Simulation summary

Task: estimate the r²SCAN result for Al5Ni (space group C2/m, monoclinic).
Answer: calculated bandgap 0.00 eV

Task: estimate the SCAN result for gallium nitride (biaxial ε_∥ = -1.5%, (11-20) plane).
Answer: calculated bandgap 2.32 eV
Experimentally, unstrained GaN (P63mc) has a band gap of 3.39 eV (300 K).

Task: estimate the PBE+D3(BJ) result for NbPtSe4 (space group P2/m).
Answer: calculated bandgap 0.00 eV

Q: What does rSCAN give for Sn3GeO8 (space group P2, monoclinic) (+1% axial strain in the [010] direction)?
A: The calculated bandgap is 2.01 eV.

Q: What does GGA-PBE give for HfIr3Rh3As4 (space group Amm2) (-2% biaxial strain in the (100) plane)?
A: The calculated bandgap is 0.00 eV.

Q: What does HSE give for wurtzite magnesium oxide?
A: The calculated bandgap is 5.09 eV.
In the lab, MgO (rock-salt, Fm-3m) shows a band gap of 7.8 eV (approximate).

Task: estimate the PBE0@PBE result for AuYNa2Cl6 (space group Fm-3m, cubic).
Answer: calculated bandgap 3.86 eV

Task: estimate the LDA result for cupric oxide (space group Cmce, orthorhombic) (biaxial ε_∥ = +2.4%, (001) plane).
Answer: calculated bandgap 0.00 eV

Q: What does GGA-PBEsol give for Ti2Pb3C3Sn2 (space group R3m, rhombohedral)?
A: The calculated bandgap is 0.00 eV.

Q: What does PBE0@PBE give for Mg3N2O8 (space group P21/c) (+1% uniaxial strain along [001])?
A: The calculated bandgap is 7.90 eV.

Q: What does GGA-PBEsol give for CoPtNi2Si4 (space group Pm) (+2% biaxial strain in the (001) plane, other dimensions held)?
A: The calculated bandgap is 0.00 eV.

Task: estimate the GFN1-xTB (tight binding) result for Ge3C (space group P3m1, trigonal) (biaxial ε_∥ = -1.2%, (10-10) plane).
Answer: calculated bandgap 0.00 eV

Task: estimate the GLLB-SC result for WSi3O8 (space group C2, monoclinic) (-1% axial strain in the [001] direction).
Answer: calculated bandgap 3.17 eV

Task: estimate the GGA-PBEsol result for Cu4Ni (space group R-3m, rhombohedral) (-2.4% axial strain in the [0001] direction).
Answer: calculated bandgap 0.00 eV
Measurements on unstrained Cu0.8Ni0.2 (alloy) find a band gap of 0 eV (metallic, no gap).

Task: estimate the HSE06@PBE result for Al2GaAs3 (space group P3m1, trigonal) (biaxial ε_∥ = +2%, (11-20) plane).
Answer: calculated bandgap 1.54 eV

Q: What does WC give for CdTa2O6 (space group C2/m) (on the lattice of CdV2O6)?
A: The calculated bandgap is 3.46 eV.

Task: estimate the WC result for Ba2HfNbO6 (space group P4/mmm) (at 8 GPa).
Answer: calculated bandgap 0.00 eV

Q: What does HSEsol give for Sc2ZnS2Se2 (space group Cmm2, orthorhombic) (lattice parameters set to ZnAl2S2Se2 values)?
A: The calculated bandgap is 2.21 eV.

Q: What does LDA give for a sheet of PtAsF (+3% uniaxial strain in its plane, at right angles to a shortest lattice vector)?
A: The calculated bandgap is 1.83 eV.

Q: What does r2SCAN+rVV10 give for Al4PtCo2 (space group Cm, monoclinic)?
A: The calculated bandgap is 0.00 eV.

Q: What does GGA-PBEsol give for K2ClBr (space group R-3m, rhombohedral) (biaxial ε_∥ = +1.5%, (0001) plane)?
A: The calculated bandgap is 4.54 eV.

Q: What does LAK give for lithium indium telluride (space group P3m1, trigonal) (biaxial ε_∥ = +0.75%, (0001) plane)?
A: The calculated bandgap is 0.32 eV.
As measured, unstrained LiInTe2 (chalcopyrite, I-42d) has a band gap of 1.46 eV.

Q: What does LDA give for Mo2PS2 (space group R-3m, rhombohedral) (pressure: 6 GPa)?
A: The calculated bandgap is 0.00 eV.

Q: What does r2SCAN+rVV10 give for Cs3RbLi2In2Cl12 (space group R3m)?
A: The calculated bandgap is 3.97 eV.

Task: estimate the LDA result for InScN2 (space group C2/m, monoclinic).
Answer: calculated bandgap 1.70 eV

Q: What does rev-vdW-DF2 give for Co2Ru2TiTa (space group Imm2, orthorhombic) (biaxial ε_∥ = -3%, (010) plane)?
A: The calculated bandgap is 0.00 eV.

Task: estimate the r²SCAN result for rock-salt indium nitride (lattice parameters set to ZrN values).
Answer: calculated bandgap 0.79 eV
When unstrained InN (P63mc) is measured, the band gap is 0.7 eV (photoluminescence).

Q: What does HSE give for a 2D form of WSSe (uniaxial strain ε_xx = -0.75%, x ∥ shortest lattice vector) (remark: doubtful: the step to a band edge, which was taken from another method's bands, may not hold here)?
A: The calculated bandgap is 2.42 eV.

Q: What does PBE+D3 give for InGaAlSb3 (space group Cm)?
A: The calculated bandgap is 0.00 eV.

Q: What does PBE0@PBE give for GeBiSb3Te7 (space group P3m1, trigonal) (remark: doubtful: the step to a band edge, which was taken from another method's bands, may not hold here)?
A: The calculated bandgap is 1.12 eV.

Task: estimate the GGA-PBE result for cubic perovskite RbPbCl3 (space group Pm-3m) (at 1 GPa).
Answer: calculated bandgap 2.02 eV

Task: estimate the LDA result for NiMnCo (space group P3m1, trigonal) (remark: doubtful).
Answer: calculated bandgap 0.00 eV